Calculated properties

- In4GaP3As2 (Cm): evGW0@r2SCAN computed band gap E_g 1.21 eV
- AlCo4W (F-43m): HSE06 hybrid DFT (remark: doubtful) net spin moment 0.97 μ_B/atom
- PbMgSe2 (P4/mmm): DFT (PBEsol) single-crystal elastic constant C44 21.36 GPa, Hill-averaged Poisson ratio 0.260, polycrystalline longitudinal sound velocity 3.938 km/s, transverse acoustic velocity v_T in polycrystalline form 2.242 km/s, Debye temperature from elastic constants 253.8 K
- BiTaNa2Se6 (R-3): v2-sregTM (remark: doubtful) DOS near E_F (about ±0.2 eV) 0.560 states/eV per atom
- BiSc (P213): DFT (PBEsol) ΔE_f -0.63 eV/atom
- Pt3Cr (I4/mmm), spins alternating (001) planes: DFT (PBEsol) DOS near E_F (about ±0.4 eV) 1.051 states/eV per atom, largest local spin magnetic moment μ_spin 2.580 μB, E − E(FM start) -72.64 meV per Cr atom; vs expt.: Pt3Cr (Pm-3m): ordered moment = 2.88 μB (for Cr, polarized neutron diffraction)
- ZrHfSi4C6 (Cm), +2% biaxial strain in the (001) plane: DFT (PBEsol) electron effective mass 0.33 m₀
- ZnRuBa2O6 (Fm-3m): HSE06 hybrid DFT (remark: not the ground state) ΔE_f -1.83 eV/atom
- C16H15 (P-1), at 1 GPa: DD-RSH-CAM computed smallest direct gap 2.300 eV
- NiCo3Zr2 (R-3m): HSE06 hybrid DFT volume per atom 13.3 Å3/atom
- MgPd5Ag2 (I4/mmm): DFT (PBEsol) (remark: without LO-TO splitting) highest phonon wavenumber at q = 0 (without LO–TO splitting) 269 cm^-1
- C12H4F4Cl2O2 (P-1): r2SCAN+D3(BJ) minimum optical phonon frequency ω_min at the Γ point (imaginary modes negative) 33.92 cm^-1
- In5N2As2Sb (R3m), +2% uniaxial strain along [0001]: SOGGA volume per atom 23.6 Å3/atom
- Ag2SbGaSe4 (Aem2): SevenNet-l3i5 (machine-learned potential) ΔE_f -0.25 eV/atom
- CoMn2Ge (F-43m): PET-OMat-S (machine-learned potential) bulk modulus 227 GPa
- CaPdPb4 (Cmcm), on the lattice of CaPdIn4: r2SCAN meta-GGA average distance from each atom to its closest neighbor 2.851 angstrom, average distance from the Pb site to the atoms in its nearest-neighbour shell 3.140 angstrom
- TaSi3C4 (Amm2): HSE06 hybrid DFT DOS near E_F (about ±0.2 eV) 0.179 states/eV per atom
- CoHf4Zr (P4/mmm), -2.4% uniaxial strain along [001]: r2SCAN+SOC DOS near E_F (about ±0.2 eV) 1.041 states/eV per atom
- vacancy-ordered double perovskite PtCs2Cl6: vdW-DF3-opt1 volume per atom 28.1 Å3/atom; vs expt.: volume = 29.41 Å³/atom (diffraction)
- SnCdBeO4 (P-421m): DFT (PBEsol) harmonic mean of the directional hole effective masses 0.524 m₀, ΔE vs. I-4 order 123.6 meV per atom
- TiCu2Rb2S4 (P42/mcm), +1% biaxial strain in the (001) plane: DFT (PBEsol) electron effective mass 0.86 m₀
- Fe2Co4Pd (R3m): TM net spin moment 1.76 μ_B/atom
- In3GeN (Pm-3m), at 12 GPa: PET-OMAD-S (machine-learned potential) volume per atom 17.8 Å3/atom
- GaNiZr (P-62m): DFT (PBEsol) volume per atom 15.3 Å3/atom